Compound & Symmetry & Functional & Remark & Result & measured \\
\hline
PrCuO3 & Imma & r2SCAN+U & - & volume 11.4 Å³ per atom & - \\
O2 W1 & Pbcn & r2SCAN+U & - & shear modulus 92 GPa; Young's modulus 247 GPa & - \\
Sc4Zr5S9 & P-6m2 & r2SCAN+rVV10 & - & energy of formation -2.00 eV per atom & - \\
Co1 Mn2 O6 W1 & P-1 & r2SCAN+U & - & shear modulus 47 GPa; Young's modulus 127 GPa & - \\
As1 Ga5 Sc1 & Pc & r²SCAN & - & net moment 0.00 μB per atom & - \\
La1 Ni5 O20 Sr9 & I4 & r2SCAN+U & - & density 5.69 g/cm³; energy above competing phases 17 meV/atom; states at Fermi level 0.39 per eV per atom & - \\
Ag2 Ge1 Hf1 O5 & Pnma & r²SCAN & - & energy of formation -1.90 eV per atom & - \\
Be4 N4 Si1 & Pmma & HSE06 & - & theoretical band gap 4.23 eV & - \\
Ba2 Ni1 O5 Pd1 & C2/m & r2SCAN+U & - & energy of formation -1.86 eV per atom & - \\
Li3 Mg1 Ni3 O8 Ru1 & Cmm2 & r2SCAN+U & - & density 5.20 g/cm³ & - \\
Mg4 N8 Ti3 V1 & R-3m & r²SCAN & - & net moment 0.00 μB per atom & - \\
Co1 Mg1 O3 Pd1 & C2/c & r2SCAN+U & - & net moment 0.00 μB per atom & - \\
Co4 Ni5 & I4/mmm & r²SCAN & - & shear modulus 100 GPa; Young's modulus 262 GPa & - \\
MgAl2O4 & I-4 & r²SCAN & - & volume 12.1 Å³ per atom & MgAl2O4 (Fd-3m): volume 9.87 Å³/atom (diffraction) \\
Li2Ti2VN5 & Cmc21 & r²SCAN & - & net moment 0.00 μB per atom & - \\
CoGa2VTe6 & C2/m & r2SCAN+rVV10 & - & energy of formation -0.33 eV per atom & - \\
O16 Ti3 V10 & R-3m & r2SCANh & - & net moment 0.00 μB per atom & - \\
Cu1 F2 Hf1 & P2/c & r²SCAN & - & density 9.06 g/cm³; energy above competing phases 114 meV/atom; cohesive energy 5.50 eV/atom; states at Fermi level 0.14 per eV per atom & - \\
Au1 Cd2 Na1 S4 & Cmmm & r2SCANh & - & theoretical least direct gap 0.95 eV; density 5.69 g/cm³; energy above competing phases 135 meV/atom & - \\
Ba1 Mo4 Sb12 & Im-3 & r²SCAN & - & bulk modulus 75 GPa & - \\
Cs1 Cu1 Te3 & C2/c & r2SCAN+rVV10 & - & density 5.46 g/cm³; energy above competing phases 60 meV/atom; cohesive energy 2.92 eV/atom & - \\
B1 F6 Ni1 & P-1 & r2SCAN+U & - & largest atomic moment 1.03 μB; magnetisation 0.00 T; lead of parallel spins over the best other order -1 meV per magnetic atom & - \\
Cs1 H3 Pb1 & Pm-3m & r2SCAN+rVV10 & - & volume 19.5 Å³ per atom & - \\
Mg1 S4 Zn3 & P-43m & HSE06 & - & theoretical least direct gap 3.57 eV & Zn0.75Mg0.25S (alloy, P63mc): band gap 3.95 eV (film, 300 K, optical transmission) \\
Mg3ZrO5 & Pc & r²SCAN & - & density 4.24 g/cm³; energy above competing phases 41 meV/atom; cohesive energy 5.97 eV/atom & - \\
Fe6GaAl5 & Cmmm & r²SCAN & - & largest atomic moment 2.49 μB; magnetisation 0.00 T; size of the spin polarisation at Fermi level 0.00 %; lead of parallel spins over the best other order -121 meV per magnetic atom & - \\
Co7 Fe6 Ni10 O40 Si7 & Cm & r²SCAN & - & shear modulus 86 GPa; Young's modulus 226 GPa & - \\
As1 Mn2 & P4/nmm & r²SCAN & - & density 6.52 g/cm³; energy above competing phases -3 meV/atom; cohesive energy 3.47 eV/atom; states at Fermi level 0.42 per eV per atom & - \\
Fe2VAl & Fm-3m & r²SCAN & - & energy of formation -0.26 eV per atom & - \\
Mn2WO6 & Cm & r2SCAN+U & the magnetic order is undecided & largest atomic moment 3.32 μB; magnetisation 0.76 T & - \\
I2 N1 Zr2 & P-3m1 & rev-vdW-DF2 & - & density 6.71 g/cm³; energy above competing phases 110 meV/atom; states at Fermi level 0.35 per eV per atom & - \\
S4 Si1 V2(310) & Fd-3m & r²SCAN & - & surface energy 0.88 J/m² & - \\